DFT results

crystal  symmetry  case  functional  remark  result  expt.
InGaSeTe  -  neutral missing In atom in a sheet, 36 atoms per supercell  r²SCAN+rVV10  doubtful  work function 5.26 eV  -
AuAg3  P6_3/mmc, No. 194  (0001) slab, slab thickness = 9.4 Å  PET-MAD-S 1.6 (machine-learned potential)  -  surface energy 0.90 J/m²  -
MnNi2TiO6  R3  -  DFT-PBE  -  largest spin moment on one atom 2.365 μB  -
β-GaSe  P63/mmc  sheet, 4 layers  HSE06@PBE  -  calculated band gap 1.87 eV  GaSe (P63/mmc): optical gap = 3.3 eV (nanostructure, 1 layer, cathodoluminescence)
antiperovskite Sc3AlC  -  neutral antisite Al on the C sublattice, 40-atom host supercell, chemical potentials taken from the elemental phases  LAK  doubtful: it includes the strain energy of another functional's geometry  formation energy 7.18 eV  -
In2GaAlSb4  P3m1, No. 156  Pb-on-In substitution (site 1 of 2), ε_biaxial = -2.4%, strain plane (0001) in the ordered-cell basis, doping level 1/8  DFT-r2SCAN  -  substitution energy 1.17 eV  -
GaAlO3  R-3  (11-20) surface, 9.9 Å film  HSE06@PBE  -  ionization potential 8.41 eV  -
GeSi4C  P3m1  neutral C interstitial, 24-atom cell  DFT-r2SCAN  -  density of states within about 0.4 eV of the Fermi level 0.186 states/eV per atom  -
α-Al2O3  R-3c  (0001) surface, 4.4 Å film  PW91  -  ionization potential 5.61 eV  -
CuZnAl4  I422, No. 97  -  AM05  without LO-TO splitting  highest zone-center phonon frequency 341 cm⁻¹  -
ZrTiSi2  Pmn21  -  DFT-PBEsol  doubtful: it includes the strain energy of another functional's geometry  formation energy -0.92 eV per atom  -
Rb2K3Cl5  C2/m, No. 12  (010) slab, slab thickness = 10.7 Å  PET-MAD-S 1.6 (machine-learned potential)  -  surface energy 0.24 J/m²  -
SbP2  P2_1/m, No. 11  -  DFT (LDA)  -  formation energy 0.18 eV per atom  -
SiSn  P6_3mc, No. 186  -  HSE06@PBE  -  calculated smallest direct gap 0.682 eV  -
Ti2AlSi3  Amm2  (010) surface, 7.2 Å film  DFT-PBEsol  -  density of states within about 0.2 eV of the Fermi level 0.645 states/eV per atom  -
In2GaAlP4  Cm  (010) surface, 6.0 Å film  DFT-PBEsol  -  ionization potential 5.57 eV  -